Calculated properties

Compound, Space group, System, Method, Remark, Result, experiment
K2ZrF4Br2, I4/mmm, -, SevenNet-0 (machine-learned potential), -, lowest zone-center optical phonon frequency (negative if imaginary) 39.82 1/cm, -
Ti4TaC5, I4/m, -, DFT-HSE06, -, B_0 293 GPa, -
WFe3Ni4, I4/mmm, at 2 GPa, DFT-r2SCAN, -, average DOS within approximately ±0.2 eV of the Fermi level 0.608 states/eV per atom; spin polarisation of the electronic states near the Fermi level -17.58 %; largest atomic spin magnetic moment 2.947 μB, -
CaMgW4O10, Amm2, on the lattice of CaMgV4O10, r2SCAN+rVV10, -, average DOS within approximately ±0.4 eV of the Fermi level 0.257 states/eV per atom, -
2H-NbS2, P63/mmc, +1.5% biaxial strain in the (0001) plane, PBEsol+DMFT, -, largest screened d-shell local moment in the paramagnetic phase 0.269 μB; largest instantaneous d-shell magnetic moment 1.693 μB; quasiparticle mass enhancement 1.192, -
C14H10N4O4, P-1, at 1.5 GPa, r2SCAN+rVV10, -, volume per atom 9.1 Å3/atom, "C14H10N4O4 (P-1) at ambient pressure: volume 10.53 Å³/atom (298 K, diffraction)"
rubidium germanium chloride, Pmn2_1, -, PET-MAD-S 1.6 (machine-learned potential), without LO-TO splitting, highest phonon wavenumber at q = 0 (without LO–TO splitting) 294 1/cm, -
ordered Ag2HfSe2.5S0.5, Pm, -, DFT-PBEsol, -, E_onset (α = 10 μm⁻¹) 1.608 eV; 589 nm reflectivity 35.80 %; real part of the complex refractive index at 589 nm 3.651; 589 nm extinction coefficient 1.057; real part of the complex refractive index at 193 nm 1.844; 193 nm extinction coefficient 1.626, -